formula, space group, experiment, theory, bulk modulus [GPa]
SiTe (silicon monotelluride), Cmc21, -, r²SCAN+rVV10, 28
CuAsO4, C2/c, -, r2SCAN, 34
Tb3As2S, C2/m, -, r²SCAN+rVV10, 91
Mn5Co3, Cmmm, -, r²SCAN+rVV10, 152
CaCuSeF, P4/nmm, -, r²SCAN+rVV10, 78
Ba3Nb2S7, I4/mmm, -, r2SCAN, 74
Sc5AsTe5, C2/m, -, r2SCAN, 59
CdIn2Se2S2, F-43m, -, r²SCAN+rVV10, 69
Mg5CdO6, P-3m1, -, r2SCAN, 162
Cr3Pt5, Cmmm, -, r2SCAN, 214
Cu2HgSnTe3S, Cm, -, r²SCAN+rVV10, 56
Cr2GaC, P63/mmc, "bulk modulus 188 GPa (powder, synchrotron XRD in a diamond anvil cell to 50 GPa)", r2SCAN, 143
orthorhombic CZGeS, -, -, r²SCAN+rVV10, 86
β-bismuth iron oxide, Pnma, "BiFeO3 (R3c): bulk modulus 100 GPa (powder, synchrotron XRD in a diamond anvil cell at room temperature)", r2SCAN, 181
Ca2Ni3O8, C2/m, -, r2SCAN, 147
Sc2Zr, C2/m, -, r2SCAN, 68